Calculated properties

With PBEsol, we obtain for AlGa3In2Sb3As3 (space group Cm, monoclinic) an excess enthalpy over a mechanical mixture of Cm In2Ga3AlAs6 and Cm In2Ga3AlSb6 of 19.97 meV per atom.
With r2SCAN+SOC, we obtain for the rock-salt thallium(I) bromide(0 0 1) surface (10.2 Å film) (remark: doubtful: it includes the strain energy of another functional's geometry) a surface energy σ of 0.11 J/m2.
Calculations on Mn replacing Ti in C54 titanium disilicide (space group Fddd, orthorhombic) (1 in 12) with PBEsol (remark: doubtful: it includes the strain energy of another functional's geometry) yield an energy of substitution of 1.02 eV.
Calculations on the (010) surface of IrTe2 (space group C2/m) (4.0 Å film) with RPBE yield a work function φ of 4.25 eV. Experimentally, IrTe2 (P-3m1) has a work function of 5.3 eV (single crystal, (001) face, 298 K, photoemission secondary-electron edge).
Calculations on perovskite potassium nickel trifluoride with LDA yield a largest local magnetic moment (spin contribution) of 1.470 μB. Measurements on it find an ordered moment of 2.2 μB (cubic, for Ni, 4.2 K).
With LDA, we obtain for Se replacing I in Hg2AsI (space group R3m, rhombohedral) (1 in 7) a density of states N(E) averaged over approximately EF ± 0.4 eV of 0.100 states/eV per atom.
With GFN1-xTB (tight binding), we obtain for Al replacing Ge (next to 4 Ge) in SiGe5C2 (space group P-42m, tetragonal) (1 in 20) a density of states N(E) averaged over approximately EF ± 0.4 eV of 0.181 states/eV per atom.
Calculations on defect chalcopyrite CdGa2Se4 (space group I-4) with r2SCAN yield an average volume per atom of 26.1 Å^3/atom. When it is measured, the volume is 25.28 Å³/atom (diffraction).
Calculations on the neutral Nb vacancy in hexagonal niobium diboride (24-atom cell) with PBEsol yield a density of states N(E) averaged over approximately EF ± 0.4 eV of 0.243 states/eV per atom.
Calculations on the hcp platinum(11-20) surface (space group P6_3/mmc, hexagonal) (6.9 Å film) with PBE yield a surface energy σ of 1.70 J/m2. When Pt (phase not stated) is measured, the mean surface energy is 2.28 J/m² (at melting point).
With PW91, we obtain for Zn6Sr3Sb2As4 (space group C2/m, monoclinic) a formation energy from the elements of -0.61 eV atom⁻¹.
Calculations on the Al2TaSc(1 0 0) surface (space group Pmn2_1, orthorhombic) (5.7 Å film) with PBEsol yield a mean distance to the closest neighbouring atom of 2.706 Å, a separation of the film's two opposite outermost atomic planes of 4.921 Å and a minimum distance between any two atoms of 2.583 Å.
Calculations on PaYO4 (space group I4_1/amd, tetragonal) with SevenNet-0 (machine-learned potential) yield a formation energy from the elements of -3.74 eV atom⁻¹.
Calculations on InAlO3 (space group R3c, rhombohedral) with HSE06 yield a calculated widest band gap in the vicinity of the Fermi level of 4.321 eV and a calculated energy gap between occupied and unoccupied states of 4.321 eV.
Calculations on Ga7As2P2Sb3 (space group P1, triclinic) with PBE yield a bulk modulus B of 57 GPa.
Calculations on a sheet of TaSn2S5Se with PBEsol yield a lattice constant a of 6.387 Å, a b-axis lattice constant of 11.00 Å, a mean distance to the closest neighbouring atom of 2.483 Å, a separation of the outermost nuclei along the surface normal of 3.012 Å and a mean Se–neighbor distance (3 nearest neighbors) of 2.685 Å.
Calculations on Sn3ZrSr4O12 (space group P4/m, tetragonal) with PBE yield a largest normal-mode wavenumber at the simulation cell's Brillouin-zone center of 746.5 cm^-1.
Calculations on the Hg2CdS3(11-20) surface (space group P3m1, trigonal) (8.5 Å film) with HSE06 yield an EA of 4.60 eV.
With PBEsol, we obtain for Al2RhRu (space group P4/mmm, tetragonal) a formation energy from the elements of -0.89 eV atom⁻¹.
With PBEsol, we obtain for the neutral Te vacancy (site 2 of 4) in Zn3STe2 (space group P3m1, trigonal) (36-atom cell, from the pure elements) a defect formation energy of 2.93 eV.
With r2SCAN, we obtain for the CuCaP(11-20) surface (space group P6_3/mmc, hexagonal) (6.1 Å film) an EA of 3.49 eV.
With PBE, we obtain for PbBaSSe (space group R3m, rhombohedral) an average volume per atom of 31.9 Å^3/atom.
Calculations on the hcp lanthanum(10-10) surface (space group P6_3/mmc, hexagonal) (9.5 Å film) with LDA (remark: doubtful: it includes the strain energy of another functional's geometry) yield a surface energy σ of 0.90 J/m2.
Calculations on Pd2IrPtGe2Si2 (space group Pm, monoclinic) with PBE yield a calculated band gap of 0.00 eV.